{"compound": "tetragonal CaF3Rb", "method": "r2SCAN", "volume per atom [Å^3/atom]": 17.5, "expt.": "CaF3Rb (Pm-3m): volume = 17.56 Å³/atom (diffraction)"}
{"compound": "Ga3Na", "space_group": "I-4m2", "method": "r2SCAN", "volume per atom [Å^3/atom]": 22.5}
{"compound": "BaCaMgN2", "space_group": "P3m1", "method": "PBEsol", "volume per atom [Å^3/atom]": 17.7}
{"compound": "LaRhO3", "space_group": "Pnma", "method": "r2SCAN", "volume per atom [Å^3/atom]": 12.5, "expt.": "volume = 12.43 Å³/atom (294 K, diffraction)"}
{"compound": "Ba2HfO6Po", "space_group": "R-3", "method": "r2SCAN", "volume per atom [Å^3/atom]": 15.8}
{"compound": "InRuTb2", "space_group": "Fm-3m", "method": "r2SCAN", "volume per atom [Å^3/atom]": 22.9}
{"compound": "Cs2F6RbY", "space_group": "Fm-3m", "method": "HSE06", "volume per atom [Å^3/atom]": 23.0, "expt.": "volume = 22.29 Å³/atom (diffraction)"}
{"compound": "H2SSc2", "space_group": "P63/mmc", "method": "r2SCAN", "volume per atom [Å^3/atom]": 12.5}
{"compound": "Cs2F6LiRh", "space_group": "Fm-3m", "method": "r²SCAN+rVV10", "volume per atom [Å^3/atom]": 15.2}
{"compound": "BaHgSn", "space_group": "P63/mmc", "method": "r2SCAN", "volume per atom [Å^3/atom]": 34.2, "expt.": "volume = 33.17 Å³/atom (diffraction)"}
{"compound": "Ir2B", "space_group": "P63/mmc", "method": "r2SCAN", "volume per atom [Å^3/atom]": 11.8}
{"compound": "GaI5Pb", "space_group": "I-4", "method": "r²SCAN+rVV10", "volume per atom [Å^3/atom]": 41.3}
{"compound": "Cl2Na2O4", "space_group": "P4/nmm", "method": "r2SCAN", "volume per atom [Å^3/atom]": 16.0}
{"compound": "Mo2Se6W", "space_group": "P-6m2", "method": "r²SCAN+D4", "volume per atom [Å^3/atom]": 22.7}
{"compound": "BaNb4O6", "space_group": "P4/mmm", "method": "r2SCAN", "volume per atom [Å^3/atom]": 13.1}
{"compound": "PPt5Zn", "space_group": "P4/mmm", "method": "r2SCAN", "volume per atom [Å^3/atom]": 15.0}
{"compound": "Cs2Pd3Si3", "space_group": "C2", "method": "r²SCAN+rVV10", "volume per atom [Å^3/atom]": 25.7}
{"compound": "KNaS4Ta2", "space_group": "P-3m1", "method": "r2SCAN", "volume per atom [Å^3/atom]": 18.8}
{"compound": "F2K2MoO3", "space_group": "Pna21", "method": "r2SCAN", "volume per atom [Å^3/atom]": 15.4}
{"compound": "CdI8Pb3", "space_group": "R-3m", "method": "r²SCAN+rVV10", "volume per atom [Å^3/atom]": 40.5}
{"compound": "CIY", "space_group": "C2/m", "method": "r²SCAN+rVV10", "volume per atom [Å^3/atom]": 24.6, "expt.": "volume = 24.03 Å³/atom (diffraction)"}
{"compound": "Cr3S2ScSe4", "space_group": "P-1", "method": "r2SCAN", "volume per atom [Å^3/atom]": 20.5}
{"compound": "Ca2CdPt", "space_group": "Fm-3m", "method": "r2SCAN", "volume per atom [Å^3/atom]": 23.5}
{"compound": "Rh2Te3", "space_group": "R-3", "method": "r2SCAN", "volume per atom [Å^3/atom]": 23.4}
{"compound": "BaIrP", "space_group": "P213", "method": "r²SCAN+rVV10", "volume per atom [Å^3/atom]": 22.6}
{"compound": "AgBaSe3Y", "space_group": "Cmcm", "method": "r²SCAN+rVV10", "volume per atom [Å^3/atom]": 26.7, "expt.": "volume = 26.36 Å³/atom (diffraction)"}
{"compound": "HfReSi", "space_group": "P-62m", "method": "rev-vdW-DF2", "volume per atom [Å^3/atom]": 15.7}
{"compound": "MgNi2Tb", "space_group": "Fm-3m", "method": "r2SCAN", "volume per atom [Å^3/atom]": 16.6}
{"compound": "rock-salt PTh", "method": "r2SCAN", "volume per atom [Å^3/atom]": 25.3, "expt.": "volume = 24.80 Å³/atom (diffraction)"}
{"compound": "pyrochlore Lu2O7Ti2", "space_group": "Fd-3m", "method": "r2SCAN", "volume per atom [Å^3/atom]": 11.4}
{"compound": "ILa3", "space_group": "P-6m2", "method": "r²SCAN+rVV10", "volume per atom [Å^3/atom]": 37.1}
{"compound": "rock-salt SSr", "method": "HSE06+D3", "volume per atom [Å^3/atom]": 26.2, "expt.": "volume = 27.26 Å³/atom (diffraction)"}